crystal & symmetry & system & method & remark & calculated bandgap energy [eV] & measured \\
\hline
FeIn3 & P42/mnm & - & HSE06 hybrid DFT & - & 0.0 & - \\
ZrRhSb & F-43m & - & HSE06 hybrid DFT & - & 1.6 & - \\
monoclinic Cs2GeSe3 & C2/m, No. 12 & - & HSE06 hybrid DFT & - & 2.7 & - \\
M'-type lutetium tantalate & - & ISPIN = 1 & r2SCANh & - & 5.6 & - \\
zhangpeishanite (barium chloride fluoride) & - & - & HSE06 hybrid DFT & - & 6.8 & - \\
monoclinic CuIn2AsS2 & Cm, No. 8 & - & HSE06 hybrid DFT & - & 0.8 & - \\
Cs2NiCl5 & P4/mmm & - & r2SCANh & - & 1.6 & - \\
tetragonal AgAl3As2Te2 & P-4m2, No. 115 & - & r2SCAN meta-GGA & - & 1.2 & - \\
rhombohedral PdPt2Sb2 & R-3m, No. 166 & - & r2SCAN meta-GGA & - & 0.0 & - \\
MgZnSi2P4 & I-4 & - & HSEsol & - & 1.9 & - \\
hexagonal Ba5Bi3 & P63/mcm, No. 193 & - & r2SCAN+rVV10 & without spin-orbit coupling & 0.2 & - \\
orthorhombic Hf3GeN & Cmcm, No. 63 & - & r2SCAN meta-GGA & - & 0.0 & - \\
orthorhombic Y4NiGa3 & Pmm2, No. 25 & - & r2SCAN meta-GGA & - & 0.0 & - \\
tetragonal K2MgSnTe4 & I-42m, No. 121 & - & HSE06 hybrid DFT & - & 1.8 & - \\
MgZnSe2 & P-4m2 & - & HSE06 hybrid DFT & - & 2.9 & - \\
YAs3S6 & R-3 & - & r2SCAN+rVV10 & - & 2.0 & - \\
orthorhombic La3AlTe6 & Cmc21, No. 36 & - & an optimally tuned hybrid with spin-orbit coupling & - & 1.9 & - \\
tetragonal Al2CS & I-42d, No. 122 & - & HSE06 hybrid DFT & - & 2.5 & - \\
cubic TcCuAl2 & Fm-3m, No. 225 & - & r2SCAN meta-GGA & - & 0.0 & - \\
triclinic Gd2AsO5 & P-1, No. 2 & - & HSE06 hybrid DFT & - & 4.2 & - \\
orthorhombic barium metaniobate & Pmma, No. 51 & - & HSE06 hybrid DFT & - & 3.3 & BaNb2O6 (C2221): band gap 3.84 eV (powder, diffuse reflectance) \\
CaAlSiO4F & C2/c & - & DD-r2SCANH & - & 9.5 & - \\
KIrSe2 & P-3m1 & - & G0W0 with spin-orbit coupling & - & 1.8 & - \\
orthorhombic RaMnS2 & Cmcm, No. 63 & - & HSE06 hybrid DFT & - & 3.0 & - \\
Rb2PdP2 & Cmcm & - & HSE06 hybrid DFT & - & 1.8 & - \\
orthorhombic CaInBr3 & Cmcm, No. 63 & - & HSE06 hybrid DFT & - & 3.9 & - \\
PrMn2Si2 & I4/mmm & - & r2SCAN meta-GGA & 4f levels left out & 0.0 & - \\
rhombohedral GST124 & R3m, No. 160 & - & HSE06 hybrid DFT & without spin-orbit coupling & 0.4 & - \\
tetragonal hafnium germanate & I41/amd, No. 141 & - & HSE06 hybrid DFT & - & 6.3 & - \\
orthorhombic MgCd2Se2S & Cmc21, No. 36 & - & DD-r2SCANH with spin-orbit coupling & - & 3.0 & - \\
Al2(CN2)3 & R-3c & - & DD-RSH-CAM & - & 5.6 & - \\
monoclinic SrZnF4 & C2/c, No. 15 & - & HSE06 hybrid DFT & - & 7.0 & - \\